First-principles data

Ge5SnN8 (Pm), -1% biaxial strain in the (100) plane
functional: DFT-PBE
cell volume per atom: 13.2 Å³/atom

VTaO4 (Cmmm)
functional: PET-OMat-S (machine-learned potential)
energy relative to the Cmc21 phase: -121.1 meV per atom

TlTiV$_{2}$F$_{10}$ (No. 43)
functional: PBE+U
cell length a: 13.62 angstrom
unit-cell parameter b: 16.54 angstrom
unit cell dimension c: 7.734 angstrom

Cu2InAlO4 (P-3m1)
functional: DFT-r2SCAN
electron effective mass: 0.54 m₀

Ba2TiSnO6 (Fm-3m)
functional: DFT-PBE
lowest q = 0 optical phonon frequency ν$_{opt}$ (minus sign if imaginary): 118.7 1/cm
mean electronic dielectric constant ε$_{∞}$: 5.356
mean long-wavelength refractive index: 2.314
birefringence Δn (n$_{e}$ − n$_{o}$): 0.000

Zr$_{3}$GeO$_{8}$ (No. 10), in the Sn$_{3}$GeO$_{8}$ lattice
functional: DFT-HSE06
computed band gap: 4.04 eV

ScSb3Te6 (R3m)
functional: DFT (LDA)
remark: doubtful: the gap is so narrow that the bands may be inverted
hole conductivity effective mass (directional harmonic mean): 0.104 m₀

CoMo (No. 221)
functional: MACE-MPA-0 (machine-learned potential)
remark: not the ground state
cell volume per atom: 13.3 Å³/atom

TiTa$_{4}$NbC$_{6}$ (No. 8), -4.5% uniaxial strain parallel to [010]
functional: DFT-PBE
maximum first-shell C–neighbour separation r$_{max}$: 2.279 angstrom
mean lateral strain ε$_{lat}$: 1.098 %

Ni (No. 227)
functional: EAM (force field)
cell volume per atom: 11.6 Å³/atom
expt.: Ni (Fm-3m): volume = 10.94 Å³/atom (diffraction)

Mn$_{3}$Pd (No. 221)
functional: SevenNet-l3i5 (machine-learned potential)
remark: not the ground state
Voigt–Reuss–Hill shear modulus: 64.84 GPa
Hill Young's modulus E$_{H}$: 181.6 GPa
c$_{11}$: 361.9 GPa
c$_{12}$: 272.9 GPa
c$_{44}$: 83.50 GPa
Poisson's ratio (Voigt–Reuss–Hill average): 0.400

Ta$_{4}$NbN$_{5}$ (No. 187)
functional: DFT (LDA)
density of states within about 0.2 eV of the Fermi energy: 0.051 states/eV per atom

Pb$_{2}$HfSnO$_{6}$ (No. 12)
functional: DFT-r2SCAN
crystallographic density D$_{x}$: 9.793 g/cc
nearest-neighbor distance averaged over all atoms: 2.177 angstrom
cell length a: 9.990 angstrom
unit-cell parameter b: 5.791 angstrom
unit cell dimension c: 5.824 angstrom
lattice angle β of the conventional cell: 125.6 degrees

perovskite NaWO$_{3}$
functional: PBE+U
cell volume per atom: 11.9 Å³/atom
expt.: volume = 11.50 Å³/atom (diffraction)

CuBiH$_{4}$ (No. 65), at 3 GPa
functional: DFT (LDA)
computed band gap: 0.00 eV

Y$_{3}$NiAlS$_{7}$ (No. 173), ISPIN = 1
functional: DFT-PBE
cell length a: 9.568 angstrom
unit cell dimension c: 6.119 angstrom
crystallographic density D$_{x}$: 3.949 g/cc
nearest-neighbor distance averaged over all atoms: 2.429 angstrom